Simulation summary

| formula | symmetry | case | method | remark | calculated Eg [eV] | observed |
|---|---|---|---|---|---|---|
| NbAlF8 | Amm2 | - | rSCAN | - | 4.7 | - |
| Cr9W4 | R-3m | - | SG4 | - | 0.0 | - |
| FeSeO | P21/c | at 10 gigapascals | r2SCAN meta-GGA | - | 1.1 | - |
| GaFe2La | P63/mmc | - | DFT (PBEsol) | - | 0.0 | - |
| ZnCd5S3Se3 | P3m1 | -2.25% equibiaxial strain in (10-10), other strain components zero | HSE06@PBE | - | 1.6 | - |
| YSbS | P4/nmm | - | TASK | - | 0.0 | - |
| Sc5InGaN7 | R3m | - | r2SCAN meta-GGA | - | 0.7 | - |
| Nb2Ta6Sc | P-3m1 | - | DFT (PBEsol) | - | 0.0 | - |
| SrCaY4O8 | Amm2 | +2.4% biaxial strain in the (001) plane | HSE06 hybrid DFT | - | 4.7 | - |
| ZnHg2Cd2Se3S2 | Cm | - | DFT (PBEsol) | doubtful: the gap is so narrow that the bands may be crossed or inverted | 0.1 | - |
| SiSn | P-3m1 | uniaxial strain ∥ [11-20]: -2% | GW (G0W0@r2SCAN) | doubtful | 0.6 | - |
| Al2Ga2Lu3N7 | R3m | - | DD-r2SCANH+SOC | - | 1.7 | - |
| Bi2CdCs4Cl12 | R-3m | - | rSCAN | - | 3.3 | optical gap 3.33 eV (powder, diffuse reflectance) |
| C4Cl6 | C2/m | at 3 gigapascals | rVV10 | - | 3.2 | - |
| SnZnNa2Se4 | I-42m | - | DFT-LDA | - | 1.4 | - |
| PdCo2Si2 | P4/mbm | -1.2% (100) biaxial strain | r2SCAN meta-GGA | - | 0.0 | - |
| Nb4PbSrO12 | P2/m | using the BaSrNb4O12 cell parameters | HSE06 hybrid DFT | - | 3.9 | - |
| SnSi2O6 | C222 | ordering with P2 symmetry, 67% of pairs unlike | HSE06 hybrid DFT | doubtful: a label or description may not fit the structure that was computed | 5.1 | - |
| AuGe4 | Ccce | +1.2% biaxial strain in the (010) plane | HSE06 hybrid DFT | - | 0.0 | - |
| MoNb | Cmmm | - | HSE06 hybrid DFT | - | 0.0 | - |
| LuOH | F-43m | - | HSE06 hybrid DFT | - | 5.1 | - |
| AlScCl6 | - | freestanding sheet, strained +1.5% along both in-plane axes | DFT-LDA | - | 3.6 | - |
| Ag2CuFr3As2 | C2/m | - | DSH | - | 2.1 | - |
| SrCaMg2Ag4 | Pmm2 | +1.2% biaxial strain in the (010) plane | HSE06 hybrid DFT | - | 0.0 | - |